Computed values

Compound	Symmetry	Case	measured	Theory	Atomic volume [A^3/atom]
CdS	R3m	6 GPa	CdS (F-43m) at ambient pressure: volume 24.81 Å³/atom (diffraction)	PET-MAD-S 1.6 (machine-learned potential)	23.3
ordered Nb3In0.25Al0.75	Pmmm	-	-	SevenNet-l3i5 (machine-learned potential)	18.0
C4H3BrN2	P2_1/c	3 GPa	C4H3BrN2 (P21/c) at ambient pressure: volume 12.61 Å³/atom (193 K, diffraction)	HSE06+D3(BJ)	10.5
BaS	Pm-3m	at 1.5 GPa	BaS (Fm-3m) at ambient pressure: volume 32.58 Å³/atom (diffraction)	MACE-MPA-0 (machine-learned potential)	27.9
Cr6PbSn	Pm-3	-	-	r2SCAN	13.8
AlNaO6Zr2	Pmm2	-	-	SevenNet-l3i5+D3(BJ) (machine-learned potential)	13.3
HfPtGe	Pnma	+0.5% biaxial strain in the (010) plane	-	r2SCAN	16.9
Ge5TaTi4	P4/mmm	-	-	SCAN	15.7
ZrGe	P63/mmc	started as NiAs type	-	PBEsol	20.8
Pt2Si3	P6_3/mmc	biaxially strained by +1% in the (10-10) plane	-	MS1	15.9
C2CrN2Ni5	Cm	3 GPa	-	r2SCAN	8.6
MgTa2S4	Imm2	at 16 GPa	-	HSE06	16.0
Mg2CoZn3	R-3m	-	-	r2SCAN	14.8
CdHg3Mg4S2Se6	Cm	uniaxial strain ε = -2% along [010]	-	PBEsol	26.4
Cd3Y	Cmcm	2 GPa	Cd3Y (Cmcm) at ambient pressure: volume 23.13 Å³/atom (diffraction)	LDA	22.1
ScZr5	Cm	-	-	r2SCAN	23.6
C2CuK2O6	Fdd2	3 GPa	C2CuK2O6 (Fdd2) at ambient pressure: volume 14.11 Å³/atom (diffraction)	r²SCAN+D3(BJ)	12.6
CoFe3Ta4	P4/mmm	-	-	r²SCAN+rVV10	14.2
AuF4Na	P4/mmm	-	AuF4Na (I4/mcm): volume 13.90 Å³/atom (diffraction)	r2SCAN	19.0
LaRbS2	P6_3/mmc	-	LaRbS2 (R-3m): volume 30.54 Å³/atom (293 K, diffraction)	MACE-MPA-0 (machine-learned potential)	31.4
CdMgSSe	R3m	-	-	PBEsol	25.3
RbSe2Yb	R-3m	biaxially strained by -0.5% in the (0001) plane	-	OFR2	28.5
AlMg2Pt	P6_3/mmc	-	-	HSE06	17.7
HfRuSc	Pmmm	-	-	MACE-MPA-0 (machine-learned potential)	18.8
Mo2Nb3Rh	Cmmm	-	-	MACE-MPA-0 (machine-learned potential)	16.6
F6HfZn	P-31c	-	-	PBEsol	13.9
FeV2	I4/mmm	-	-	PBEsol	11.8
Cl6SnZn	R-3	biaxially strained by +3% in the (0001) plane	-	PET-OMat-S (machine-learned potential)	25.5
PbSn3Te4	Pm-3m	1.5 GPa	-	MS1	31.1
GaAlN2	Cm	-0.8% biaxial strain in the (001) plane	-	PBEsol	10.8
CoPtSe4	P2/m	-	-	rVV10	20.1
Ga2Nb3W3	R32	-	-	CHGNet 0.3.0 (machine-learned potential)	16.7